Hf4ZnCa2SnO12 in Immm, orthorhombic
functional: SevenNet-l3i5 (machine-learned potential)
remark: doubtful: the cell and its end members may not have kept one structure
formation energy referenced to the Im-3 phases of SnZn3Hf4O12 and SnCa3Hf4O12: -2.822 meV per atom

theta-TaN in P-6m2, hexagonal
functional: PBE
average volume per atom: 10.9 Å^3/atom
measured: volume 10.78 Å³/atom (diffraction)

HfWN2 in P-6m2, O substituting for N, 1 in 18
functional: PBEsol
lattice constant a: 2.956 angstrom
lattice parameter c: 5.629 angstrom
mean dopant-site bond length (CN = 6): 2.286 angstrom
relative change in mean atomic volume: 0.295 %

Zn3SSe2(100) surface in Cmc2_1, orthorhombic, 5.9 Å thick layer
functional: revPBE
calculated minimum direct band gap: 3.013 eV

sulvanite-type TaCu3S4, point defect Cl(S), 12.5% Cl doping
functional: HSE06
remark: doubtful: a missing or small moment may come from starting with too little spin, or none
calculated largest eigenvalue gap in the neighborhood of the Fermi level: 2.133 eV
calculated electronic gap between occupied and empty levels: 0.000 eV
net magnetic moment of the simulation cell (spin only): 0.000 μB
highest spin magnetic moment among all atomic sites: 0.000 μB
measured: undoped TaCu3S4 (P-43m): band gap 2.83 eV (powder, optical spectroscopy)

PbSn2Si2Ge5 in C2, monoclinic
functional: PBEsol
average volume per atom: 25.8 Å^3/atom

NiCoSi4 in P4/mmm, tetragonal
functional: LDA
electronic density of states near the Fermi level (within about 0.4 eV): 0.186 states/eV per atom

zinc-blende AlP, point defect P(Al)^{×}, 54-atom simulation cell, P-rich chemical potentials
functional: PBE
energy of formation: 1.73 eV

tetradymite-type Sb2SeTe2
functional: r2SCAN+D4
average volume per atom: 31.1 Å^3/atom
measured: volume 30.32 Å³/atom (302 K, diffraction)

PtSc2Li(110) surface in Fm-3m, cubic, 6.9 Å thick layer
functional: PBEsol
electron work function: 3.53 eV

SnGeSb4Te8 in C2/m, monoclinic, nanosheet, thickness of 2 layers
functional: rev-vdW-DF2
conduction band minimum below the vacuum level: 4.45 eV

In2YN3 in P-3m1, trigonal, point defect V(N)^{×} (next to 3 In and 3 Y), 24-atom supercell, elemental reference states
functional: PBEsol
energy of formation: 2.83 eV

ordered Sn0.375Si0.125Ge0.5 in P-43m, cubic
functional: PBEsol
average volume per atom: 26.5 Å^3/atom

rutile-type SiO2(001) surface, 5.4 Å thick layer
functional: PBE
remark: doubtful: it includes the strain energy of another functional's geometry
surface energy γ: 0.58 J/m2
measured: SiO2 (amorphous): mean surface energy 0.26 J/m² (siloxane (Si-O-Si) surface)

CdSb4(001) surface in P2_1/c, monoclinic, 9.1 Å thick layer
functional: PET-OMat-S (machine-learned potential)
surface energy γ: 0.29 J/m2

ordered Ge0.5Si0.5O2 in P2_1, monoclinic
functional: PBEsol
lattice constant a: 4.975 angstrom
b-axis length: 5.012 angstrom
lattice parameter c: 7.020 angstrom

NbSSe, nanosheet
functional: r2SCAN+rVV10
electronic density of states near the Fermi level (within about 0.4 eV): 0.694 states/eV per atom

Ruddlesden-Popper MnSr2O4, point defect Cu(i)^{×}, 28-atom supercell, elemental reference states
functional: PBE
energy of formation: 3.54 eV

HfZr3 in P63/mmc
functional: PBEsol
average volume per atom: 22.2 Å^3/atom

Sb3In2GaSe6Te3, nanosheet
functional: LDA
remark: doubtful: it includes the strain energy of another functional's geometry
E_form: -0.26 eV/atom

α-PbF2(010) surface in Pnma, orthorhombic, 5.8 Å thick layer
functional: PBEsol
VBM depth below vacuum: 6.14 eV

Co3Pt in Pm-3m
functional: r2SCAN
electronic density of states near the Fermi level (within about 0.2 eV): 0.740 states/eV per atom
Fermi-surface average of v_F: 4.000 10⁵ m/s
near-E_F spin polarization: -71.83 %
highest spin magnetic moment among all atomic sites: 2.026 μB

TiZrSe2S2 in P3m1, trigonal
functional: PBE+D3(BJ)
lattice constant a: 3.557 angstrom
lattice parameter c: 23.13 angstrom

As2Se3 in C2/m, monoclinic, point defect S(Se) (site 1 of 3), 1/18 substitution
functional: PBE+D3(BJ)
lattice constant a: 13.21 angstrom
b-axis length: 3.730 angstrom
lattice parameter c: 9.276 angstrom
mean dopant-site bond length (CN = 3): 2.507 angstrom
relative change in mean atomic volume: -0.625 %

CrMnP2S6 in C2
functional: rev-vdW-DF2
E_form: -0.47 eV/atom

NiCoGeSi, (001) slab, roughly 9 angstroms thick, using the ordered phase's crystallographic axes, outermost cobalt atoms replaced by iridium
functional: PBEsol
average distance from each atom to its closest neighbor: 2.328 angstrom
distance between the outermost atomic planes: 9.177 angstrom
shortest interatomic distance between a substituted site and the remainder of the film: 2.380 angstrom

Zn2MgTe3 in Imm2, orthorhombic, point defect V(Te)^{×} (next to 2 Mg and 2 Zn), 30-atom supercell, elemental reference states
functional: PBEsol
energy of formation: 3.00 eV

Sc2InN3 in P-3m1, (10-10) surface, 14.0 Å film
functional: rev-vdW-DF2
remark: doubtful: it includes the strain energy of another functional's geometry
surface energy γ: 3.05 J/m2

Sn3Ge2C3 in Cmm2, orthorhombic
functional: PET-MAD-S 1.6 (machine-learned potential)
remark: doubtful: the cell and its end members may not have kept one structure
formation energy referenced to the P-43m phases of Sn3C5 and Sn3Ge5: 62.99 meV per atom

ordered Mg0.8Zn0.2O(001) surface in Immm, orthorhombic, 22.6 Å thick layer
functional: PBE
VBM depth below vacuum: 4.63 eV

AlGaInP3(010) surface in Imm2, orthorhombic, 7.9 Å thick layer
functional: PBEsol
VBM depth below vacuum: 5.39 eV

NiCu2Al3 in P-3m1
functional: PBEsol
stiffness matrix element C33: 291.0 GPa
stiffness matrix element C44: 53.11 GPa